Computed values

crystal & space group & theory & result & observed \\
\hline
monoclinic Fe$_3$Se$_2$S$_4$ & P2$_1$/c & HSE06 & computed direct band gap 2.42 eV & - \\
triclinic ordered BiI$_{2.5}$Cl$_{0.5}$ & P1 & HSE06 & computed direct band gap 3.21 eV & - \\
orthorhombic Sc(CO$_3$)F & Pmma & HSE06 & computed direct band gap 5.93 eV; density ρ 2.64 g/cm3; energy relative to competing phases -66 meV/atom & - \\
tetragonal cesium tetrachlorogallate (CsGaCl$_4$) & I4$_1$/a & HSE06 & computed direct band gap 6.06 eV & - \\
PbLaO2Br & Cmcm & HSE06 & computed direct band gap 4.53 eV; density ρ 7.00 g/cm3; energy relative to competing phases 26 meV/atom & - \\
CaAuCl3 & P2/m & PBE0 & computed direct band gap 6.03 eV; computed electronic band gap E$_g$ with SOC included 5.42 eV; density ρ 3.65 g/cm3 & - \\
rhombohedral hafnium nitride iodide (HfNI) & R-3m & HSE06 & computed direct band gap 2.97 eV & - \\
orthorhombic antimony sulfochloride (SbSCl) & Pna2$_1$ & HSE06 & computed direct band gap 2.57 eV & - \\
orthorhombic Na$_2$Te$_3$ & Immm & HSE06 & computed direct band gap 1.25 eV & - \\
orthorhombic LuYS$_3$ & Cmcm & HSE06 & computed direct band gap 2.02 eV & - \\
orthorhombic potassium diiodoargentate (KAgI$_2$) & Cmc2$_1$ & HSE06 & computed direct band gap 3.36 eV; computed electronic band gap E$_g$ with SOC included 3.12 eV & - \\
trigonal Rb$_2$PdC$_2$ & P-3m1 & HSE06 & computed direct band gap 2.44 eV & smallest direct gap 2.77 eV (powder, diffuse reflectance) \\
orthorhombic barium thiocyanate (Ba(SCN)$_2$) & Pmn2$_1$ & HSE06 & computed direct band gap 4.65 eV & - \\
orthorhombic TlLaSe$_3$ & Pmmn & HSE06 & computed direct band gap 1.36 eV & - \\
hexagonal LiBa$_2$AgAs$_2$ & P-6m2 & HSE06 & computed direct band gap 1.15 eV & - \\
rhombohedral ordered Na$_{0.5}$Li$_{0.5}$F & R3m & HSE06 & computed direct band gap 8.58 eV & - \\
orthorhombic cesium lead iodide dibromide (CsPbIBr$_2$) & Imma & HSE06+D3 & computed direct band gap 2.44 eV; density ρ 4.99 g/cm3; energy relative to competing phases 33 meV/atom & - \\
orthorhombic Na$_3$ReO$_2$N$_2$ & Fmm2 & HSE06 & computed direct band gap 3.94 eV & - \\
Ca4YO(BO3)3 & Cm & HSE06 & computed direct band gap 6.25 eV & - \\
rhombohedral NaTaTeS & R3m & HSE06 & computed direct band gap 1.58 eV & - \\
tetragonal Na$_2$Tl$_2$OBr$_2$ & I4/mmm & HSE06 & computed direct band gap 3.21 eV & - \\
Zn2MoO4(TeO3) & P21 & HSE06 & computed direct band gap 4.80 eV & - \\
cubic Cs$_2$BeTiO$_4$ & F-43m & HSE06 & computed direct band gap 6.31 eV & - \\
monoclinic Ca$_3$Ga$_2$N$_4$ & C2/c & HSE06 & computed direct band gap 3.18 eV & - \\